{"compound": "orthorhombic SnGe3Te4", "space_group": "No. 47", "system": "P = 0.5 GPa", "method": "r2SCAN", "lattice constant a [Å]": 4.273, "lattice constant b [Å]": 6.065, "lattice constant c [Å]": 8.575, "density [g/cm³]": 6.329, "mean distance to the nearest neighbour [Å]": 2.993, "shortest distance from Ge to its first shell of neighbours [Å]": 2.954}
{"compound": "CdI2-type tin diselenide", "method": "HSE06+D3", "lattice constant a [Å]": 3.813, "lattice constant c [Å]": 6.421, "density [g/cm³]": 5.683, "mean distance to the nearest neighbour [Å]": 2.700, "shortest distance from Sn to its first shell of neighbours [Å]": 2.700, "longest distance from Sn to its first shell of neighbours [Å]": 2.700, "experiment": "a = 3.83 Å (CdI2-type layered, single crystal, HRTEM), density = 6.01 g/cm³ (trigonal)"}
{"compound": "monoclinic NiPd2PtGe4", "space_group": "No. 6", "method": "r2SCAN", "lattice constant a [Å]": 5.657, "lattice constant b [Å]": 3.593, "lattice constant c [Å]": 6.122, "density [g/cm³]": 10.11, "mean distance to the nearest neighbour [Å]": 2.445, "β of the conventional cell [°]": 90.16}
{"compound": "C10H8N2", "space_group": "P21/c", "system": "at 1.5 GPa", "method": "HSE06+D3", "lattice constant a [Å]": 3.748, "lattice constant b [Å]": 9.060, "lattice constant c [Å]": 11.10, "density [g/cm³]": 1.376, "mean distance to the nearest neighbour [Å]": 1.161, "shortest distance from N to its first shell of neighbours [Å]": 1.168, "experiment": "C10H8N2 (P21/c): a = 3.975, b = 9.263, c = 11.591 Å (100 K, diffraction, on the paper's own axes)"}
{"compound": "tetragonal GaHg2NaS4", "space_group": "No. 121", "method": "HSE06", "lattice constant a [Å]": 6.081, "lattice constant c [Å]": 10.64, "density [g/cm³]": 5.250, "mean distance to the nearest neighbour [Å]": 2.409, "shortest distance from Na to its first shell of neighbours [Å]": 2.721, "longest distance from Na to its first shell of neighbours [Å]": 2.721}
{"compound": "CaMg2CdTe3Se", "space_group": "C2/m", "method": "HSE06", "lattice constant a [Å]": 8.489, "lattice constant b [Å]": 12.00, "lattice constant c [Å]": 5.919, "density [g/cm³]": 5.095, "mean distance to the nearest neighbour [Å]": 2.859}
{"compound": "C52H62Si2", "space_group": "P-1", "method": "r²SCAN+D3(BJ)", "remark": "doubtful: two programs disagree under rVV10", "lattice constant a [Å]": 7.591, "experiment": "a = 7.7, b = 8.246, c = 17.916 Å (single crystal, 123 K, single-crystal X-ray diffraction, on the paper's own axes)"}
{"compound": "Y4Sb3S", "space_group": "Pmm2", "system": "+1% biaxial strain in the (100) plane", "method": "r2SCAN", "lattice constant a [Å]": 4.228, "lattice constant b [Å]": 7.365, "lattice constant c [Å]": 7.455, "density [g/cm³]": 5.386, "mean distance to the nearest neighbour [Å]": 3.048, "shortest distance from Y to its first shell of neighbours [Å]": 3.025}
{"compound": "monoclinic Sn2Pb3SeTe4", "space_group": "No. 8", "method": "r2SCAN", "lattice constant a [Å]": 7.835, "lattice constant b [Å]": 4.523, "lattice constant c [Å]": 18.65, "density [g/cm³]": 7.350, "mean distance to the nearest neighbour [Å]": 3.171, "β of the conventional cell [°]": 98.04}
{"compound": "hexagonal Ni5Ir", "space_group": "No. 189", "system": "P = 8 GPa", "method": "PBEsol", "lattice constant a [Å]": 4.290, "lattice constant c [Å]": 4.064, "density [g/cm³]": 12.45, "mean distance to the nearest neighbour [Å]": 2.469, "shortest distance from Ni to its first shell of neighbours [Å]": 2.462, "longest distance from Ni to its first shell of neighbours [Å]": 2.505}
{"compound": "rhombohedral MoCu2Cl6", "space_group": "No. 146", "method": "r²SCAN+D3(BJ)", "lattice constant a [Å]": 6.248, "lattice constant c [Å]": 17.32, "density [g/cm³]": 3.708, "mean distance to the nearest neighbour [Å]": 2.230}
{"compound": "tetragonal Al2GeSe", "space_group": "No. 122", "system": "P = 4 GPa", "method": "r2SCAN", "lattice constant a [Å]": 5.611, "lattice constant c [Å]": 11.36, "density [g/cm³]": 3.818, "mean distance to the nearest neighbour [Å]": 2.414, "mean distance from the Se site to its 4 nearest neighbours [Å]": 2.494}
{"compound": "Ba2RhPdSn4", "space_group": "Amm2", "method": "r2SCAN", "lattice constant a [Å]": 7.758, "lattice constant b [Å]": 4.410, "lattice constant c [Å]": 12.77, "density [g/cm³]": 7.287, "mean distance to the nearest neighbour [Å]": 2.929, "shortest distance from Pd to its first shell of neighbours [Å]": 2.780}
{"compound": "orthorhombic Ni2YLaGe4", "space_group": "No. 38", "method": "r2SCAN", "lattice constant a [Å]": 4.173, "lattice constant b [Å]": 4.217, "lattice constant c [Å]": 16.76, "density [g/cm³]": 7.159, "mean distance to the nearest neighbour [Å]": 2.544, "shortest distance from La to its first shell of neighbours [Å]": 3.171}
{"compound": "ZrTeS4", "space_group": "P2/m", "method": "r²SCAN+D3(BJ)", "lattice constant a [Å]": 5.827, "lattice constant b [Å]": 3.721, "lattice constant c [Å]": 6.558, "density [g/cm³]": 4.053, "mean distance to the nearest neighbour [Å]": 2.586, "β of the conventional cell [°]": 90.52}
{"compound": "NbMoSi", "space_group": "Pnma", "system": "at 5 GPa", "method": "r2SCAN", "lattice constant a [Å]": 6.761, "lattice constant b [Å]": 3.356, "lattice constant c [Å]": 8.016, "density [g/cm³]": 7.923, "mean distance to the nearest neighbour [Å]": 2.507, "shortest distance from Mo to its first shell of neighbours [Å]": 2.457}
{"compound": "Zr2Ir3CuSi4", "space_group": "P-4m2", "method": "r2SCAN", "lattice constant a [Å]": 3.925, "lattice constant c [Å]": 10.07, "density [g/cm³]": 10.00, "mean distance to the nearest neighbour [Å]": 2.474, "shortest distance from Si to its first shell of neighbours [Å]": 2.319, "longest distance from Si to its first shell of neighbours [Å]": 2.395}
{"compound": "monoclinic Co3FeSi2", "space_group": "No. 12", "system": "P = 2.5 GPa", "method": "PBEsol", "lattice constant a [Å]": 6.593, "lattice constant b [Å]": 3.925, "lattice constant c [Å]": 4.842, "density [g/cm³]": 7.665, "mean distance to the nearest neighbour [Å]": 2.300, "shortest distance from Co to its first shell of neighbours [Å]": 2.243}
{"compound": "Ca2Fe2Ge2C", "space_group": "C2/m", "method": "PBEsol", "lattice constant a [Å]": 10.61, "lattice constant b [Å]": 3.983, "lattice constant c [Å]": 6.954, "density [g/cm³]": 5.104, "mean distance to the nearest neighbour [Å]": 2.164, "β of the conventional cell [°]": 129.4}
{"compound": "hexagonal RuSc6Se2", "space_group": "No. 189", "system": "P = 6 GPa", "method": "r2SCAN", "lattice constant a [Å]": 7.306, "lattice constant c [Å]": 3.672, "density [g/cm³]": 5.172, "mean distance to the nearest neighbour [Å]": 2.734, "shortest distance from Ru to its first shell of neighbours [Å]": 2.591, "longest distance from Ru to its first shell of neighbours [Å]": 2.591}
{"compound": "Cr4BC", "space_group": "I422", "system": "+1.6% biaxial strain in the (001) plane", "method": "r2SCAN", "lattice constant a [Å]": 5.111, "lattice constant c [Å]": 4.205, "density [g/cm³]": 6.980, "mean distance to the nearest neighbour [Å]": 2.149, "shortest distance from Cr to its first shell of neighbours [Å]": 2.173, "longest distance from Cr to its first shell of neighbours [Å]": 2.715}
{"compound": "orthorhombic CuCr3", "space_group": "No. 65", "method": "r2SCAN", "lattice constant a [Å]": 2.871, "lattice constant b [Å]": 3.894, "lattice constant c [Å]": 8.146, "density [g/cm³]": 8.007, "mean distance to the nearest neighbour [Å]": 2.419}
{"compound": "Ni5Ag3", "space_group": "Fmmm", "system": "-2.4% uniaxial strain along [100]", "method": "r2SCAN", "lattice constant a [Å]": 5.201, "lattice constant b [Å]": 7.470, "lattice constant c [Å]": 10.70, "density [g/cm³]": 9.859, "mean distance to the nearest neighbour [Å]": 2.534, "shortest distance from Ni to its first shell of neighbours [Å]": 2.472}
{"compound": "3R graphite (carbon)", "system": "uniaxial strain ε = +1.2% along [1-100]", "method": "rev-vdW-DF2", "lattice constant a [Å]": 2.487, "lattice constant c [Å]": 9.983, "density [g/cm³]": 2.255, "mean distance to the nearest neighbour [Å]": 1.427, "shortest distance from C to its first shell of neighbours [Å]": 1.427, "longest distance from C to its first shell of neighbours [Å]": 1.438, "experiment": "unstrained C (3-layer polytype, R-3m): a = 2.456, c = 10.044 Å (powder, X-ray diffraction); unstrained C (hex, P63/mmc): density = 2.26 g/cm³"}
{"compound": "triclinic Cu2BeSiTeSe3", "space_group": "No. 1", "system": "P1 chemical order, 67% hetero-pairs", "method": "PBEsol", "lattice constant a [Å]": 5.517, "lattice constant b [Å]": 5.555, "lattice constant c [Å]": 6.607, "density [g/cm³]": 5.336, "mean distance to the nearest neighbour [Å]": 2.306}
{"compound": "InAlCl6", "space_group": "C2", "system": "+1.5% uniaxial strain along [100]", "method": "HSE06+D3", "lattice constant a [Å]": 6.319, "lattice constant b [Å]": 10.71, "lattice constant c [Å]": 6.400, "density [g/cm³]": 2.878, "mean distance to the nearest neighbour [Å]": 2.354, "shortest distance from Al to its first shell of neighbours [Å]": 2.327}
{"compound": "InGaAlTe3", "space_group": "Cm", "method": "HSE06+D3", "lattice constant a [Å]": 18.07, "lattice constant b [Å]": 4.157, "lattice constant c [Å]": 10.84, "density [g/cm³]": 5.018, "mean distance to the nearest neighbour [Å]": 2.624, "β of the conventional cell [°]": 104.9}
{"compound": "monoclinic vanadium ditelluride", "method": "r²SCAN+D3(BJ)", "lattice constant a [Å]": 14.30, "lattice constant b [Å]": 3.580, "lattice constant c [Å]": 9.128, "density [g/cm³]": 6.981, "mean distance to the nearest neighbour [Å]": 2.617, "β of the conventional cell [°]": 110.8}
{"compound": "trigonal Zn2PbSrO2S2", "space_group": "No. 156", "method": "rev-vdW-DF2", "lattice constant a [Å]": 3.873, "lattice constant c [Å]": 11.93, "density [g/cm³]": 5.588, "mean distance to the nearest neighbour [Å]": 2.163}
{"compound": "cubic RhFeMnGe", "space_group": "No. 216", "method": "PBEsol", "lattice constant a [Å]": 5.820, "density [g/cm³]": 9.649, "mean distance to the nearest neighbour [Å]": 2.520, "shortest distance from Fe to its first shell of neighbours [Å]": 2.520, "longest distance from Fe to its first shell of neighbours [Å]": 2.520}
{"compound": "tetragonal Ag10TiHf", "space_group": "No. 139", "method": "r2SCAN", "lattice constant a [Å]": 4.140, "lattice constant c [Å]": 24.58, "density [g/cm³]": 10.29, "mean distance to the nearest neighbour [Å]": 2.898, "shortest distance from Ag to its first shell of neighbours [Å]": 2.885, "longest distance from Ag to its first shell of neighbours [Å]": 2.946}
{"compound": "rhombohedral iridium oxide", "space_group": "No. 166", "method": "r²SCAN+D3(BJ)", "lattice constant a [Å]": 3.137, "lattice constant c [Å]": 12.49, "density [g/cm³]": 10.50, "mean distance to the nearest neighbour [Å]": 2.018, "experiment": "IrO2 (P42/mnm): density = 11.7 g/cm³"}